When a (010)-oriented surface of monoclinic GeSi2C2Sn in Cm (t_film = 6.9 Å) is calculated with GGA-PBE, the theoretical smallest direct gap is 0.469 eV.
We ran HSE06 on In5GaN6 in P31m and found that its theoretical smallest direct gap is 0.970 eV.
We ran HSE06 on a (100)-oriented surface of tetragonal MgTe3 in P-421m (t_film = 3.9 Å) and found that its theoretical smallest direct gap is 1.770 eV.
When the (11-20) surface of In3PAsSb in P3m1 (4.4 Å film) is calculated with GGA-PBE, the theoretical smallest direct gap is 1.617 eV.
We ran HSE06@PBE on a (110)-oriented surface of alpha-CsCl in Pm-3m (t_film = 14.4 Å) and found that its theoretical smallest direct gap is 5.669 eV. Measurements on bulk CsCl (Pm-3m) find a band gap of 8.3 eV.
We ran PBE0@PBE on rhombohedral AsSbSTe2 in R3m and found that its theoretical smallest direct gap is 0.847 eV.
We ran GGA-PBE on a (100)-oriented surface of orthorhombic AgLiF2 in Pmn21 (t_film = 6.3 Å) and found that its theoretical smallest direct gap is 1.941 eV.
When a (110)-oriented surface of zinc-blende AlP in F-43m (t_film = 9.7 Å) is calculated with HSE06, the theoretical smallest direct gap is 2.020 eV. In the lab, bulk AlP (zincblende, F-43m) shows a smallest direct gap of 3.62 eV (298 K).
We ran HSE06 on a sheet of 1T-HfS2 in P-3m1 (3 layers) and found that its theoretical smallest direct gap is 2.821 eV.
We ran GGA-PBE on the (100) surface of SnSi3 in Pmma (8.0 Å film, hydrogen-capped) and found that its theoretical smallest direct gap is 0.715 eV.
When monoclinic Pb2Si3C5 in C2 is calculated with r²SCAN+rVV10, the theoretical smallest direct gap is 2.292 eV.
We ran revTPSS on a (110)-oriented surface of zinc-blende InN (t_film = 8.9 Å) and found that its theoretical smallest direct gap is 0.502 eV. Measurements on bulk InN (zincblende, F-43m) find a band gap of 0.61 eV (direct).
When a (110)-oriented surface of cubic Cu4OSe in P-43m (t_film = 6.6 Å) is calculated with r²SCAN+rVV10, the theoretical smallest direct gap is 1.089 eV.
When a (10-10)-oriented surface of trigonal Pb3STe2 in P-3m1 (t_film = 3.9 Å) is calculated with HSE03, the theoretical smallest direct gap is 0.573 eV.
We ran HSE06 on the (010) surface of In3GaAs2Sb2 in Cm (11.0 Å film) and found that its theoretical smallest direct gap is 1.095 eV.
We ran vdW-DF-C09 on a 2D sheet of triclinic Zr3Se2S4 in P-1 (1 ML) and found that its theoretical smallest direct gap is 1.397 eV.
When a 2D sheet of triclinic NbSe2Br2 in P-1 (2-layer-thick film) is calculated with PBE+D3(BJ), the theoretical smallest direct gap is 0.961 eV.
When the (110) surface of NbN in I41md (7.2 Å film) is calculated with HSE06@PBE, the theoretical smallest direct gap is 0.456 eV.
We ran HSEsol on a (0001)-oriented surface of quartz (SiO2) in P3221 (t_film = 9.2 Å) and found that its theoretical smallest direct gap is 5.229 eV. As measured, bulk SiO2 (P42/mnm) has an optical gap of 8.75 eV (single crystal, 290 K, optical absorption threshold).
When rhombohedral ZnSiCS in R3m is calculated with HSE06, the theoretical smallest direct gap is 3.053 eV.
When the (110) surface of zinc-blende GaN in F-43m (14.6 Å film) is calculated with GGA-PBEsol, the theoretical smallest direct gap is 1.560 eV. In experiments on bulk GaN (zincblende, F-43m), the band gap is 3.3 eV (0 K).
We ran SCAN on Si2N2O in Cmc21 and found that its theoretical smallest direct gap is 5.564 eV.
We ran HSE06 on CuPt-ordered In0.5Al0.5P and found that its theoretical smallest direct gap is 2.279 eV. When In0.5Al0.5P (zincblende random alloy, F-43m) is measured, the smallest direct gap is 2.6 eV (film, low-temperature optical absorption).
We ran PBE0@PBE on cubic MoCaBa2O6 in Fm-3m and found that its theoretical smallest direct gap is 4.695 eV.